{"formula": "manaksite (KNaMnSi4O10)", "xc": "r²SCAN+U", "bulk modulus [GPa]": 51, "shear modulus [GPa]": 31, "Young's modulus [GPa]": 76}
{"formula": "cubic Zr4Pd3Sn4", "sg": "P-43m, No. 215", "xc": "r²SCAN", "volume [Å³/atom]": 22.3}
{"formula": "double perovskite Ba2MgTeO6", "xc": "HSE", "calculated least direct gap [eV]": 4.11, "density [g/cm³]": 6.48, "energy above competing phases [meV/atom]": -70}
{"formula": "tetragonal Ho5O5Br3Cl2", "sg": "P4/nmm, No. 129", "xc": "r²SCAN+rVV10", "density [g/cm³]": 7.33, "energy above competing phases [meV/atom]": 1}
{"formula": "SrCu2", "sg": "I41/amd", "xc": "r²SCAN", "density [g/cm³]": 5.42, "energy above competing phases [meV/atom]": 31, "cohesive energy [eV/atom]": 3.22, "states at Fermi level [per eV per atom]": 0.41}
{"formula": "tetragonal Rb2MnPdF6", "sg": "P4/mmm, No. 123", "xc": "r²SCAN+U", "calculated band gap [eV]": 1.75}
{"formula": "hexagonal CdTe", "sg": "P6422, No. 181", "lab value": "CdTe (F-43m): band gap = 1.5 eV (bulk)", "xc": "HSE", "calculated least direct gap [eV]": 0.97}
{"formula": "CaIrO3-type NaNiF3", "lab value": "volume = 11.26 Å³/atom (293 K, diffraction)", "xc": "r²SCAN+rVV10", "volume [Å³/atom]": 10.8}
{"formula": "orthorhombic LaRh2Zn", "sg": "Cmcm, No. 63", "xc": "r²SCAN", "volume [Å³/atom]": 18.4}
{"formula": "monoclinic LiMnO2", "sg": "Cm, No. 8", "lab value": "LiMnO2 (orthorhombic, Pmmn): density = 4.2 g/cm³", "xc": "r²SCAN+U+rVV10", "density [g/cm³]": 3.93, "energy above competing phases [meV/atom]": 51}
{"formula": "orthorhombic Ho3GaS6", "sg": "Cmc21, No. 36", "xc": "r²SCAN", "remark": "4f moments left out", "net moment [μB/atom]": 0.00}
{"formula": "SbICl2", "sg": "P21/m", "xc": "r²SCAN+rVV10", "calculated least direct gap [eV]": 3.02}
{"formula": "Hf2ZnGa", "sg": "I4/mmm", "xc": "GGA-PBE", "bulk modulus [GPa]": 111}
{"formula": "tetragonal VBe12", "sg": "I4/mmm, No. 139", "xc": "r²SCAN+rVV10", "net moment [μB/atom]": 0.00}
{"formula": "orthorhombic La2CuAuGa4", "sg": "Amm2, No. 38", "xc": "r²SCAN", "energy of formation [eV/atom]": -0.69}
{"formula": "L12 FeNi3", "lab value": "volume = 11.14 Å³/atom (diffraction)", "xc": "GGA-PBE", "volume [Å³/atom]": 11.1}
{"formula": "Be2MnO3", "sg": "Cc", "xc": "r²SCAN+U+rVV10", "largest atomic moment [μB]": 4.07, "magnetisation [T]": 0.00, "lead of parallel spins over the best other order [meV per magnetic atom]": -38}
{"formula": "cubic YPt2", "sg": "Fd-3m, No. 227", "xc": "r²SCAN", "density [g/cm³]": 14.23, "cohesive energy [eV/atom]": 6.33, "states at Fermi level [per eV per atom]": 0.453}
{"formula": "orthorhombic NaCa4(BO3)3", "sg": "Ama2, No. 40", "xc": "an optimally tuned hybrid", "calculated band gap [eV]": 7.53}
{"formula": "monoclinic InIrS3", "sg": "P21/c, No. 14", "xc": "r²SCAN", "density [g/cm³]": 7.20, "energy above competing phases [meV/atom]": 78, "cohesive energy [eV/atom]": 4.24}
{"formula": "Li3Al2(PO4)3", "sg": "P1", "case": "gap: HSE06", "xc": "the Bethe-Salpeter equation (on r²SCAN's bands)", "binding energy of the lowest singlet exciton by the Bethe-Salpeter equation [eV]": 1.163, "height of the lowest singlet exciton above the lowest triplet [meV]": 162.3}
{"formula": "tetragonal Ag2HgI4", "sg": "I-4, No. 82", "lab value": "Ag2HgI4 (I-4): band gap = 2.45 eV (nanostructure, diffuse reflectance)", "xc": "DD-r²SCANH with spin-orbit coupling", "calculated band gap [eV]": 2.43}
{"formula": "orthorhombic BeCO3", "sg": "Pma2, No. 28", "xc": "r²SCAN0", "net moment [μB/atom]": 0.00}
{"formula": "beta-PbO", "sg": "Pbcm, No. 57", "xc": "r²SCAN", "shear modulus [GPa]": 11.3, "Young's modulus [GPa]": 28}
{"formula": "trigonal ZrSnSe3", "sg": "P3m1, No. 156", "xc": "r²SCAN+rVV10", "net moment [μB/atom]": 0.00}
{"formula": "orthorhombic Y12Ni5Ga2", "sg": "Imm2, No. 44", "xc": "r²SCAN", "volume [Å³/atom]": 24.4}
{"formula": "orthorhombic V3WB4", "sg": "Pmm2, No. 25", "xc": "GGA-PBE", "volume [Å³/atom]": 9.4}
{"formula": "triclinic SrGe2O5", "sg": "P-1, No. 2", "xc": "HSE", "calculated least direct gap [eV]": 4.39, "density [g/cm³]": 5.40, "energy above competing phases [meV/atom]": 26}
{"formula": "trigonal Cu4Mg5S7", "sg": "P-3m1, No. 164", "xc": "HSE", "calculated band gap [eV]": 2.68}
{"formula": "triclinic TiNb2Br6", "sg": "P-1, No. 2", "xc": "r²SCAN+D4", "net moment [μB/atom]": 0.00}
{"formula": "rhombohedral ScNbS2", "sg": "R-3m, No. 166", "case": "no spin", "xc": "r²SCAN", "density [g/cm³]": 4.99, "cohesive energy [eV/atom]": 5.45, "states at Fermi level [per eV per atom]": 0.73}
{"formula": "monoclinic Ba8Mn13Pd3O40", "sg": "P2/m, No. 10", "xc": "r²SCAN+U", "remark": "the magnetic order is undecided", "largest atomic moment [μB]": 2.67, "magnetisation [T]": 0.31, "lead of parallel spins over the best other order [meV per magnetic atom]": -44}